DFT results

the (10-10) C14 HfAl2 surface [P6_3/mmc] (thickness t = 4.5 Å) was studied in DFT-PBE, where its density of states within about 0.2 eV of the Fermi level equals 0.780 states/eV per atom.

Within DFT-PBEsol, the barium tin oxide BaSnO2 [P2_1/c] is found to have an electron effective mass of 0.66 electron masses.

the (100) Ni2GeSi surface [Pmn2_1] (thickness t = 8.4 Å) was studied in PET-OMat-S (machine-learned potential), where its surface energy equals 1.53 J/m².

Within DFT-PBEsol, a neutral Ge-on-Si antisite (site 3 of 3) in Ti4Si3Ge [P2/m] (32-atom cell) is found to have a mean outward shift of the defect site's first shell of neighbours of 0.033 Å and a largest shift of a host atom of 0.087 Å.

In2Ga2Sb3P [R3m] was studied in DFT-PBE (remark: doubtful), where its shear modulus (Hill average) equals 14.73 GPa, its Young's modulus (Hill average) equals 39.78 GPa, its elastic constant C11 equals 61.83 GPa, its elastic constant C12 equals 45.40 GPa, its elastic constant C13 equals 24.42 GPa and its elastic constant C33 equals 86.62 GPa.

A (100)-oriented surface of potassium zinc oxide K2Zn6O7 [P4_2/mnm] (thickness t = 10.8 Å) was studied in PBE0@PBE, where its ionization energy equals 6.84 eV.

A 2D slab of WSeTe [P6_3mc] (3-layer) was studied in DFT (LDA) (remark: doubtful), where its ionization energy equals 5.31 eV.

A (100)-oriented surface of nickel gallium antimonide Ni2GaSb [Pmn2_1] (thickness t = 3.7 Å) was studied in DFT-PBE (remark: doubtful: it includes the strain energy of another functional's geometry), where its surface energy equals 0.88 J/m².

Within DFT-PBEsol, a (100)-oriented surface of lanthanum silver cobalt germanide LaAgCoGe2 [I-4m2] (thickness t = 4.2 Å) is found to have a density of states within about 0.2 eV of the Fermi level of 0.725 states/eV per atom and a largest spin moment on one atom of 0.001 μB.

Within DFT-r2SCAN, a (11-20)-oriented surface of gallium aluminum arsenide Ga3AlAs4 [R3m] (thickness t = 4.0 Å) is found to have an electron affinity of 3.63 eV.

The (11-20) surface of CuPt-ordered In2PAs [R3m] (10.6 Å film) was studied in PBE+D4, where its ionization energy equals 4.98 eV.

Sn incorporated on the In sublattice in scandium indium nitride Sc3InN4 [Cmmm] (1-in-4 replacement) was studied in MACE-MPA-0 (machine-learned potential), where its substitution energy equals 0.82 eV.

Mo2SSe2Te [P2_1/m] was studied in PET-MAD-S 1.6+D3(BJ) (machine-learned potential), where its formation energy equals -0.71 eV per atom.

A neutral Zr vacancy defect (site 3 of 3) in Hf-Zr-Sn compound Hf4Zr3Sn [Pmm2] (supercell size: 32 atoms, reference: pure elements) was studied in DFT-PBEsol, where its formation energy equals 1.86 eV.

A neutral S vacancy defect (next to 3 Hf) in a sheet of hafnium tin sulfide Hf2SnS6 (supercell size: 27 atoms, reference: pure elements) was studied in DFT-PBEsol, where its formation energy equals 2.68 eV.

Within HSE06@PBE, a neutral S vacancy defect in 2H-MoS2 [P6_3/mmc] (supercell size: 24 atoms) is found to have a theoretical widest gap near the Fermi level of 0.763 eV and a theoretical gap between filled and empty levels of 0.763 eV.

Within DFT (LDA), a neutral Li vacancy defect (6-fold site) in lithium nitride Li3N [P6/mmm] (32-atom cell, N-rich growth conditions) (remark: doubtful: it includes the strain energy of another functional's geometry) is found to have a formation energy of 0.81 eV.

A neutral H interstitial in half-Heusler ZrCoSb [F-43m] (24-atom cell) was studied in DFT-PBE, where its theoretical widest gap near the Fermi level equals 0.952 eV and its theoretical gap between filled and empty levels equals 0.000 eV.

Within rev-vdW-DF2, P incorporated on the Se sublattice in SnGe2SeTe2 [P3m1] (1-in-4 replacement) is found to have a substitution energy of 0.98 eV.

Ag incorporated on the Zn sublattice (site 3 of 4) in magnesium zinc oxide MgZn7O8 [Amm2] (1-in-14 replacement) was studied in DFT-PBEsol, where its lattice constant a equals 3.230 Å, its lattice constant b equals 12.90 Å, its lattice constant c equals 9.196 Å, its mean distance from the doped site to its 4 nearest neighbours equals 2.192 Å and its change in volume per atom equals 1.665 %.

A (100)-oriented surface of strontium hafnium ruthenium oxide Sr2HfRuO6 [I4/m] (thickness t = 8.5 Å) was studied in SevenNet-l3i5 (machine-learned potential), where its surface energy equals 1.10 J/m².

Within r²SCAN+D3(BJ), Hf2TiS3Se3 [Cm] is found to have a hole mass (harmonic mean over directions) of 0.263 m_e.

Within DFT-r2SCAN, a neutral Ga vacancy (next to 4 P) in Ga4P3As [Amm2] (32-atom cell, from the pure elements) is found to have a formation energy of 4.70 eV.

Within MACE-MPA-0 (machine-learned potential), In2AlPAs2 [Imm2] is found to have an elastic Debye temperature of 276.8 K.

Within DFT-PBEsol, the (110) Si surface [C2/m] (hydrogen-terminated film, 13.9 Å thick) is found to have a surface energy relative to the bulk and H2 molecules of 0.138 J/m².

the Al-Pd compound Al2Pd3 [I4/mmm] was studied in DFT-PBE, where its volume equals 14.7 Å³ per atom.

Within DFT-PBE, Bi incorporated on the Ge sublattice in Si2GeSn [P3m1] (1-in-9 replacement) is found to have a density of states within about 0.4 eV of the Fermi level of 0.177 states/eV per atom.

Within rSCAN, a 2D slab of cadmium chloride CdCl2 [R-3m] (1-layer-thick film) is found to have an electron affinity of 3.88 eV.

The (0001) surface of α-quartz SiO2 [P3221] (5.5 Å film) was studied in HSE06@PBE, where its ionization energy equals 9.61 eV. Experimentally, SiO2 (amorphous) has an ionisation energy of 9.4 eV.

Within DFT-HSE06, a 2D slab of orthorhombic GeS [Pnma] (2-layer) is found to have a theoretical band gap of 2.14 eV. As measured, GeS (Pnma) has a band gap of 1.6 eV (nanostructure, 60 layers, absorption edge).

Within DFT-r2SCAN, Sr3Ir2O7 [Ccce] is found to have a lattice constant a of 5.504 Å, a lattice constant b of 20.95 Å and a lattice constant c of 5.504 Å. Measurements on Sr3Ir2O7 (Ccce) find a = 5.511, b = 5.512, c = 20.883 Å (orthorhombic Ruddlesden-Popper n=2, Bbeb, single crystal, 295 K, Bbeb setting, synchrotron single-crystal x-ray diffraction, on the paper's own axes).

Within DFT-PBE, the (001) surface of MgO [Pm-3n] (6.6 Å film) is found to have a theoretical smallest direct gap of 0.446 eV. In the lab, bulk MgO (Fm-3m) shows a band gap of 8.0 eV (probably optical gap).